rev-vdW-DF2 predicts that zinc-blende HfC (-1.2% axial strain in the [111] direction) has a calculated lowest direct band-gap energy E_dir of 0.184 eV.

HSE06 gives Pb2ZrTiO6 [I4/m] (+3% biaxial strain in the (001) plane) a calculated lowest direct band-gap energy E_dir of 3.517 eV.

HSE06@PBE gives KLiH2Te2 [Pm] (+1.6% uniaxial strain along [001], other dimensions held) a calculated lowest direct band-gap energy E_dir of 3.127 eV.

r²SCAN gives ordered Hf0.8Ti0.2O2 [#12] a calculated lowest direct band-gap energy E_dir of 2.320 eV.

HSE06@PBE gives CdBaSbF [#129] (at the lattice parameters of BaCdAsF) a calculated lowest direct band-gap energy E_dir of 0.925 eV.

PBE0 predicts that ordered Si0.125Ge0.875 [#25] (under biaxial strain of +1% in the (100) plane) (remark: doubtful: the run may have ended in a false, metastable or unconverged electronic or spin state) has a calculated lowest direct band-gap energy E_dir of 0.216 eV.

PBE+D3(BJ) gives Ga8P7As [R3] (+2% biaxial strain in the (0001) plane) (remark: doubtful: the gap is so narrow that the bands may be crossed or inverted) a calculated lowest direct band-gap energy E_dir of 0.117 eV.

PBE predicts that AlN [#187] (at a pressure of 3 GPa) has a calculated lowest direct band-gap energy E_dir of 1.607 eV. When AlN (F-43m) is measured, the smallest direct gap is 5.93 eV (film, spectroscopic ellipsometry).

HSEsol gives InLiO2 [#166] a calculated lowest direct band-gap energy E_dir of 3.280 eV.

PBE predicts that GaIn5P6 [#156] (-0.75% axial strain in the [0001] direction) has a calculated lowest direct band-gap energy E_dir of 0.570 eV.

PBE predicts that fluorite-type SrCl2 [#225] (under biaxial strain of +1% in the (001) plane) has a calculated lowest direct band-gap energy E_dir of 5.417 eV. Experimentally, unstrained SrCl2 (Fm-3m) has a band gap of 7.5 eV (Cl K and L2).

HSE06 predicts that ordered PbS0.4Se0.6 [#166] has a calculated lowest direct band-gap energy E_dir of 0.901 eV.